cubic MnRb2Cl6 (Fm-3m), ↑↑↓↓ spin order by DD-r2SCANH => theoretical band gap 3.21 eV
4Hc-tantalum diselenide (P6_3mc) by sX-LDA => theoretical band gap 0.00 eV [experimental value: TaSe2 (2H, P63/mmc): band gap 0 eV (a metal, no gap)]
RuO4 (C2/c), -2% biaxial strain in the (100) plane by HSE06+D3(BJ) => theoretical band gap 3.43 eV
tetragonal Ga2CuPS2 (I-4m2), +4.5% axial strain in the [001] direction by sX-LDA => theoretical band gap 1.56 eV
C18H10Cl2O2S2 (P-1), -3.6% uniaxial strain along [100], other dimensions held by r2SCAN+D3(BJ) => theoretical band gap 1.37 eV [experimental value: unstrained C18H10Cl2O2S2 (P-1): optical gap 2.08 eV (295 K, optical spectroscopy)]
tetragonal ordered CdSe0.2Te0.8 (I-4), [110]–[001] shear strain: +2.25% by PBE0@PBE => theoretical band gap 1.89 eV [experimental value: unstrained CdSe0.2Te0.8 (alloy, F-43m): band gap 1.43 eV (photoluminescence)]
tetragonal GaCoMg (P4/nmm) by DFT-r2SCAN => theoretical band gap 0.00 eV
Ba4Sr3MgGe4 (Pm) by DFT-PBEsol (remark: doubtful: the gap is so narrow that the bands may be crossed or inverted) => theoretical band gap 0.04 eV
triclinic HgAg2SiSeTe3 (P1) by EV93 => theoretical band gap 0.44 eV
monoclinic Al2InBN4 (P2/m) by SCAN => theoretical band gap 1.49 eV
monoclinic Al2PtLa (P2_1/m), with the lattice vectors of LaPtSn2 by DFT-PBEsol => theoretical band gap 0.00 eV
tetragonal GaBiO2S (P4mm) by RS-DDH => theoretical band gap 2.32 eV